Calculated properties

orthorhombic lanthanum tantalate
functional: HSE06
lattice constant a: 3.940 Å
lattice constant b: 14.80 Å
lattice constant c: 5.633 Å
density: 7.763 g/cm³
mean distance to the nearest neighbour: 2.020 Å
mean distance from Ta to its 6 nearest neighbours: 1.984 Å
experimental value: a = 3.935, b = 14.757, c = 5.633 Å (diffraction, on the paper's own axes)

trigonal Sc2C (discandium carbide) (space group P-3m1, No. 164), Lu(Sc), 1 in 18
functional: r2SCAN
lattice constant a: 3.331 Å
lattice constant c: 5.679 Å
mean distance from the doped site to its 3 nearest neighbours: 2.367 Å
change in volume per atom: 0.840 %